Compound	Space group	System	Method	Remark	Calculated band gap [eV]	lab value
Mg3ZnIn2	Amm2	-	PBEsol	-	0.00	-
Ta₂Nb₄O₁₅	Cm, monoclinic	-	LAK	-	3.23	-
Sr₂OsH₆	Fm-3m, cubic	-	HSE06	-	3.74	-
GeBi₂Te₄	R3m, rhombohedral	freestanding sheet, layer number N = 1	PBEsol	-	0.34	bulk GeBi2Te4 (trigonal, R-3m): band gap 0.19 eV
alumina	-	(0001) surface slab, about 9 Å thick, with indium in place of the outermost aluminum	SCAN	-	2.39	-
CuScSe₂	I-42d, tetragonal	(110) face, thickness t = 6.0 Å	rev-vdW-DF2	-	1.18	-
Cs₈N₂BrCl	F-43m, cubic	-	r²SCAN	-	0.00	-
cobalt chloride	P-3m1, trigonal	freestanding sheet, layer count 2	rev-vdW-DF2	doubtful: the gap is so narrow that the bands may be crossed or inverted	0.10	CoCl2 (R-3m): band gap 3.9 eV (film, 1 layer, scanning tunnelling spectroscopy at low temperature)
SnGe2O6	C2/c	-	HSE06@PBE	-	4.19	-
HfPtSi₂	Pmn2₁, orthorhombic	(010) face, thickness t = 17.1 Å	r²SCAN	-	0.00	-
WSTe	R3m, rhombohedral	freestanding sheet, layer count 2	HSE06@PBE	-	0.57	-
beta-NaFeO2-type zinc germanium nitride	-	(100) face, thickness t = 8.2 Å	HSE06@PBE	-	2.37	bulk ZnGeN2 (Pna21): band gap 3.4 eV (photoluminescence)
Pb₂LaNbO₆	Pmm2, orthorhombic	-	MS2	-	1.85	-
1H-CaAlSi	P-6m2	(11-20) surface, 6.3 Å film	r²SCAN	-	0.00	bulk CaAlSi (P-6m2): band gap 0 eV (a metal, no gap)
BiAlO₃	C2/m, monoclinic	-	PW91	-	1.42	-
indium	I4/mmm, tetragonal	(100) face, thickness t = 3.8 Å	LDA	-	0.00	bulk In (I4/mmm): band gap 0 eV (a metal, no gap)